Simulation summary

Calculations on siderite (iron(II) carbonate) (space group No. 167) (+3% uniaxial deformation along [1-100], cell otherwise fixed) with DFT (r2SCAN) yield a density of states within about 0.2 eV of the Fermi level of 0.823 states/eV per atom, a spin polarisation near the Fermi level of -100 %, a largest spin moment on one atom of 3.687 μB, an energy relative to the unstrained cell of 5.609 meV/atom and a uniaxial stress, positive in tension of 6.653 GPa. In experiments on unstrained FeCO3 (calcite type, R-3c), the ordered moment is 5 μB (for Fe, neutron diffraction). Calculations on HfZrSi2O8 (space group I-4) with SevenNet-0 (machine-learned potential) yield a volume of 10.0 Å³ per atom. With DFT (PBE), we obtain for monoclinic In2NiPd (space group No. 12) (lattice fixed to that of NiAuIn2) a density of states within about 0.4 eV of the Fermi level of 0.474 states/eV per atom. With DFT-LDA, we obtain for tetragonal C5Hf4Ta (space group No. 139) a density of states within about 0.2 eV of the Fermi level of 0.186 states/eV per atom. With PET-OMat-S (machine-learned potential), we obtain for orthorhombic B2CoNd (space group No. 31) a shear modulus (Hill average) of 46.45 GPa and a Young's modulus (Hill average) of 123.7 GPa. With revPBE, we obtain for δ-tungsten mononitride a density of states within about 0.2 eV of the Fermi level of 0.500 states/eV per atom and a mean Fermi velocity of 7.182 10⁵ m/s. Calculations on tetragonal ordered Mg0.5Zn0.5O (space group No. 123) (under uniaxial strain of +1.5% in the [110] direction) with DFT (PBEsol) yield a lowest optical phonon at the zone centre (negative if imaginary) of 169.2 cm⁻¹ and a mean electronic relative permittivity of 4.290. Calculations on Mg2SnS3 (space group P-3m1) with DFT (PBEsol) yield a formation energy of -1.10 eV per atom. With vdW-DF-C09, we obtain for Ba4SbNbS8 (space group C2/m) (remark: doubtful: it includes the strain energy of another functional's geometry) a formation energy of -1.82 eV per atom. With GFN1-xTB (tight binding), we obtain for 4H-Ag (space group P63/mmc) an energy relative to the bcc structure of -35.99 meV/atom. Calculations on PbZrO3 (space group Amm2) (at 6 GPa) with DFT (PBEsol) yield a lattice constant a of 4.063 Å, a lattice constant b of 5.807 Å, a lattice constant c of 5.884 Å, a density of 8.287 g/cm³, a mean distance to the nearest neighbour of 2.079 Å and a shortest distance from Zr to its first shell of neighbours of 1.997 Å. When PbZrO3 (Pbam) at ambient pressure is measured, the density is 8.3 g/cm³. When PbZrO3 (Amm2) is measured, a = 4.134, b = 5.89, c = 5.897 Å (diffraction, on the paper's own axes). Calculations on cubic AgNi2Ti (space group No. 225) with DFT (PBEsol) yield a volume of 13.0 Å³ per atom. With MACE-MPA-0 (machine-learned potential), we obtain for monoclinic CO8Si3 (space group No. 5) (under biaxial strain of -0.75% in the (001) plane) a volume of 12.2 Å³ per atom. Calculations on Sn4SSeTe6 (space group Pm) (on the lattice of Mo4SSeTe6) with hybrid DFT (HSE06) (remark: doubtful: the cells may differ in a second way, such as a distortion that only some of them made, so their differences needn't come from the stated change) yield a calculated band gap of 0.00 eV. Calculations on monoclinic Al6CoCu4Ir (space group No. 10) with CHGNet 0.3.0 (machine-learned potential) yield a volume of 13.9 Å³ per atom. Calculations on monoclinic NiPd2PtSi4 (space group No. 6) with DFT (PBEsol) yield a lattice constant a of 8.020 Å, a lattice constant b of 3.487 Å, a lattice constant c of 8.039 Å, a density of 8.585 g/cm³, a mean distance to the nearest neighbour of 2.374 Å and a β of the conventional cell of 95.01 °. With SCAN, we obtain for tetragonal BaBi2Mn2 (space group No. 139) (remark: not the ground state) a density of states within about 0.2 eV of the Fermi level of 0.730 states/eV per atom, a spin polarisation near the Fermi level of -51.39 % and a largest spin moment on one atom of 4.088 μB. In the lab, it shows an ordered moment of 3.83 μB (ThCr2Si2-type, single crystal, for Mn, 4 K, single-crystal neutron diffraction). With DFT (PBE), we obtain for hexagonal Cl3Mn2N3Sc2 (space group No. 187) a net magnetic moment of 0.69 μB per atom. With PET-OMat-S (machine-learned potential), we obtain for half-Heusler hafnium nickel stannide a volume of 18.9 Å³ per atom. Experimentally, it has a volume of 18.77 Å³/atom (diffraction). With PET-OMat-S (machine-learned potential), we obtain for rhombohedral zinc telluride (space group No. 160) a volume of 29.5 Å³ per atom. Experimentally, ZnTe (F-43m) has a volume of 28.22 Å³/atom (diffraction). With DFT (PBEsol), we obtain for trigonal Co2CuGe2Mn (space group No. 164) a volume of 12.0 Å³ per atom. With DFT (PBE), we obtain for NbTaCSi (space group P4/mmm) a formation energy of 0.06 eV per atom. Calculations on trigonal ordered Si0.1875Ge0.8125 (space group No. 156) with DFT (PBE) yield a density of 4.623 g/cm³, a mean distance to the nearest neighbour of 2.451 Å, a lattice constant a of 4.020 Å, a lattice constant c of 26.39 Å and a mean distance from the Si site to its 4 nearest neighbours of 2.444 Å. Calculations on trigonal ordered GaTe0.5Se0.5 (space group No. 156) (under uniaxial strain of +0.8% in the [11-20] direction) with HSE06@PBE yield a calculated smallest direct gap of 0.488 eV. When GaTe0.5Se0.5 (alloy, monoclinic, C2/m) is measured, the band gap is 1.8 eV (nanostructure, photoluminescence). Calculations on tetragonal AgF3Li2 (space group No. 139) with DFT (PBEsol) yield a mean electron effective mass of 0.68 electron masses. Calculations on tetragonal AsCr2 (space group No. 129) (under biaxial strain of -2% in the (001) plane) with DFT (PBEsol) (remark: doubtful) yield a density of states within about 0.4 eV of the Fermi level of 0.798 states/eV per atom and a largest spin moment on one atom of 1.403 μB. Experimentally, unstrained AsCr2 (P4/nmm) has an ordered moment of 0.4 μB (for Cr, neutron diffraction). With PET-MAD-S 1.6 (machine-learned potential), we obtain for monoclinic SSe8TeZn10 (space group No. 8) (under biaxial strain of -1% in the (001) plane) a volume of 22.6 Å³ per atom. With DFT (PBE), we obtain for Hf2CN (space group R-3m) a density of states within about 0.4 eV of the Fermi level of 0.220 states/eV per atom. Calculations on tetragonal Al2GaN4Y (space group No. 139) with PET-OMAD-S (machine-learned potential) yield a volume of 10.5 Å³ per atom. Calculations on trigonal Al2AsInP4 (space group No. 156) with GFN1-xTB (tight binding) yield a volume of 22.4 Å³ per atom. Calculations on tetragonal Co3GaHg8Tm3 (space group No. 123) with DFT (PBE) yield a volume of 20.6 Å³ per atom. With DFT (PBE), we obtain for tetragonal Hg2MnO6Ti (space group No. 123) (remark: doubtful) a density of states within about 0.2 eV of the Fermi level of 0.212 states/eV per atom and a spin polarisation near the Fermi level of 25.62 %.